First-principles data

formula & space group & case & theory & remark & result & experiment \\
\hline
Mo2VReS8 & Imm2 & - & optB88-vdW & - & hole effective mass m_h* harmonically averaged over directions 0.870 m0 & - \\
LiNa₂SbSe₄ & I4̄ & - & TASK & - & hole effective mass m_h* harmonically averaged over directions 1.069 m0 & - \\
NaLaTi2O6 & P4/mmm & - & r2SCAN & doubtful & hole effective mass m_h* harmonically averaged over directions 1.415 m0 & - \\
copper metavanadate & P1̄ & under uniaxial strain of -2% in the [001] direction & PBEsol & - & hole effective mass m_h* harmonically averaged over directions 3.957 m0; largest local spin magnetic moment μ_spin 0.559 μB; strain-induced change in total energy 0.885 meV/atom; longitudinal stress in uniaxial tension (+) or compression (−) -1.113 GPa & CuV2O6 (P-1): ordered moment 0.72 μB (for Cu, assuming one of two possible magnetic structures, extrapolated to 0 K, by neutron diffraction, on a powder) \\
C₂₂H₁₂N₂O₂S & P1̄ & - & AK13 & doubtful & hole effective mass m_h* harmonically averaged over directions 9.280 m0 & - \\
Ac₂Cl₂Si & P3̄m1 & - & TASK & doubtful & hole effective mass m_h* harmonically averaged over directions 1.427 m0 & - \\
C6H4S4 & P-1 & at 1 GPa & LDA & - & hole effective mass m_h* harmonically averaged over directions 2.161 m0 & - \\
Rb2PbSe2O8 & R-3m & - & OFR2 & - & hole effective mass m_h* harmonically averaged over directions 2.898 m0 & - \\
MgNOSc & Pbcm & - & OFR2 & doubtful & hole effective mass m_h* harmonically averaged over directions 0.502 m0 & - \\
BeHg3S4 & P-43m & +1.2% biaxial strain in the (001) plane & vdW-DF3-opt1 & doubtful: the gap is so narrow that the bands may be inverted & hole effective mass m_h* harmonically averaged over directions 0.885 m0 & - \\
AsSbSe₄ & P1̄ & - & GLLB-SC & doubtful & hole effective mass m_h* harmonically averaged over directions 1.500 m0 & - \\
AsS2 & C2/m & - & rev-vdW-DF2 & - & hole effective mass m_h* harmonically averaged over directions 0.263 m0 & - \\
C₈H₁₀ & P2₁/c & P = 1 GPa & rVV10 & doubtful & hole effective mass m_h* harmonically averaged over directions 4.264 m0 & - \\
Bi₂O₇Si₂ & C2/m & biaxial ε_∥ = +1%, (001) plane & mBJ & - & hole effective mass m_h* harmonically averaged over directions 1.039 m0 & - \\
C₄H₈N₁₀O₈ & P1̄ & (010)-plane biaxial strain: +1.6%, cell clamped out of plane & HSE06+D3(BJ) & doubtful & hole effective mass m_h* harmonically averaged over directions 8.065 m0 & - \\
cerium hafnium oxide Ce₂HfO₆ & P3̄m1 & - & LDA & - & hole effective mass m_h* harmonically averaged over directions 1.731 m0 & - \\
ordered Mg₀.₂Cd₀.₄Hg₀.₄Se & C2 & - & r2SCAN & - & hole effective mass m_h* harmonically averaged over directions 0.196 m0; ΔE vs. I4̄m2 order 2.216 meV/atom & - \\
C₇H₃F₂N & P2₁/m & P = 1 GPa & rVV10 & doubtful & hole effective mass m_h* harmonically averaged over directions 2.699 m0 & - \\
scandium phosphate & Cmcm & - & SCAN & doubtful & hole effective mass m_h* harmonically averaged over directions 1.865 m0 & - \\
InSiTe₃ & C2/m & - & r²SCAN+D3(BJ) & - & hole effective mass m_h* harmonically averaged over directions 0.420 m0 & - \\
Sb3NbO7 & C2221 & - & PBEsol & - & hole effective mass m_h* harmonically averaged over directions 0.954 m0 & - \\
CdO₇Si₂Zr & C2 & - & r2SCAN & - & hole effective mass m_h* harmonically averaged over directions 2.154 m0 & - \\
KAuS2 & Cmcm & on the lattice of RbAuS2 & r2SCAN & - & hole effective mass m_h* harmonically averaged over directions 1.218 m0 & - \\
BI3 & P63/m & at 4 GPa & r²SCAN+D3(BJ) & doubtful & hole effective mass m_h* harmonically averaged over directions 0.645 m0 & - \\
ordered MoSe₁.₅Te₀.₅ & P6̄m2 & - & r²SCAN+D3(BJ) & - & hole effective mass m_h* harmonically averaged over directions 0.860 m0 & - \\
F₂H₄K₃Tl₃ & C2 & lattice parameters set to Cs₃K₃H₄F₂ values & r2SCAN & doubtful & hole effective mass m_h* harmonically averaged over directions 0.691 m0 & - \\
C6Al2Cl10N2S4 & P-1 & at 4.5 GPa & r²SCAN+rVV10 & doubtful: the cell isn't fully relaxed & hole effective mass m_h* harmonically averaged over directions 4.213 m0 & - \\
TlInCdGeTe4 & I222 & - & TASK & - & hole effective mass m_h* harmonically averaged over directions 0.522 m0 & - \\
zirconium tin sulfide ZrSn₂S₆ & P3̄1m & - & vdW-DF2 & doubtful: the gap is so narrow that the bands may be inverted & hole effective mass m_h* harmonically averaged over directions 0.504 m0 & - \\
C5H13N3O3 & P-1 & -1% biaxial strain in the (001) plane & HSE06+D3(BJ) & doubtful & hole effective mass m_h* harmonically averaged over directions 7.657 m0 & - \\
ordered Mg₀.₇₅Cd₀.₂₅F₂ & Cmmm & biaxial ε_∥ = +3%, (100) plane & PBEsol & doubtful & hole effective mass m_h* harmonically averaged over directions 1.865 m0 & - \\
ordered Ga₀.₈Al₀.₂As₀.₂P₀.₈ & Imm2 & sheared by +6.75% between the [100] and [010] axes & r2SCAN & - & hole effective mass m_h* harmonically averaged over directions 0.235 m0; strain-induced change in total energy 11.38 meV/atom; shear stress 2.598 GPa & - \\